Calculated properties

[GGA-PBE] cubic In3SrKP4 (space group P-43m, #215) (remark: without LO-TO splitting): top optical phonon = 359 cm⁻¹
[LAK] TiReSe4 (space group P-6m2): net moment = 0.17 μB per atom
[GGA-PBEsol] hexagonal PtMg2 (space group P6222, #180): energy of formation = -0.66 eV per atom [experimental value: PtMg2 (I4/mcm): formation enthalpy = -196 kJ/mol (at 298 K, by solution calorimetry)]
[GGA-PBE] diamond-cubic Ge (space group Fd-3m): Vickers hardness (empirical estimate) = 6.678 GPa, longitudinal speed of sound in a polycrystal = 4.843 km/s, transverse speed of sound in a polycrystal = 2.958 km/s, elastic Debye temperature = 337.8 K [experimental value: Knoop hardness = 780 kgf/mm² (diamond, 300 K), longitudinal speed of sound = 5.41 km/s, transverse speed of sound = 3.2 km/s (cubic), Debye temperature = 360 K (approximate value)]